tetragonal NbMoMn4InSn in P4/mmm | DFT (r2SCAN) | V/N: 16.4 Å3/atom
monoclinic InTaO in C2/m | DFT (r2SCAN) | V/N: 17.0 Å3/atom
monoclinic La5Ni2As in P2_1/c | DFT (r2SCAN) | V/N: 27.2 Å3/atom
orthorhombic MgBeAl2O4F2 in Pnma | DFT (r2SCAN) | V/N: 8.9 Å3/atom
monoclinic Sb3S4 in C2/m | r2SCAN+rVV10 | V/N: 25.3 Å3/atom
tetragonal La6NiAl4SiO18 in I4/mmm | hybrid DFT (HSE06) | V/N: 10.8 Å3/atom
AuRhO2 in R-3m | DFT (r2SCAN) | V/N: 12.7 Å3/atom
orthorhombic Cu2NiWS5 in Cmcm | r2SCAN+rVV10 | V/N: 16.9 Å3/atom
HgGaF5 in C2/c | r2SCAN+rVV10 | V/N: 13.4 Å3/atom
rhombohedral AgNiO3 in R-3 | DFT (r2SCAN) | V/N: 10.7 Å3/atom
monoclinic GdSc3O6 in Pc | DFT (r2SCAN) | V/N: 12.2 Å3/atom
trigonal Cu3Ge2Sb5 in P3 | r2SCAN+rVV10 | V/N: 23.6 Å3/atom
trigonal Hf2Cu7 in P3m1, nonmagnetic calculation | DFT (r2SCAN) | V/N: 13.6 Å3/atom
hexagonal HfZn2 in P6/mmm | DFT (r2SCAN) | V/N: 16.5 Å3/atom; vs measured: HfZn2 (Fd-3m): volume = 16.34 Å³/atom (diffraction)
monoclinic In2AlAsSe3 in Cm | r2SCAN+rVV10 | V/N: 27.2 Å3/atom
BaV3NS4 in Cm | DFT (r2SCAN) | V/N: 19.2 Å3/atom
Cu2AuGe in P63/mmc | DFT (r2SCAN) | V/N: 15.1 Å3/atom
monoclinic SrMnN2 in P2_1 | DFT (r2SCAN) | V/N: 14.0 Å3/atom
monoclinic Ga2Sn2O3 in P2_1/m | r2SCAN+rVV10 | V/N: 15.6 Å3/atom
monoclinic AuHf2O5 in P2_1/c | r2SCAN+U | V/N: 13.4 Å3/atom
cubic CsFeO2 | r2SCAN+U | V/N: 19.4 Å3/atom
RuSnSi2As5 in P-1 | r2SCAN+rVV10 | V/N: 20.6 Å3/atom
orthorhombic RaRhCuH6 in P2_12_12_1 | DFT (r2SCAN) | V/N: 11.2 Å3/atom
triclinic ordered Ga0.5Al1.5O3 in P-1 | hybrid DFT (HSE06) | V/N: 9.6 Å3/atom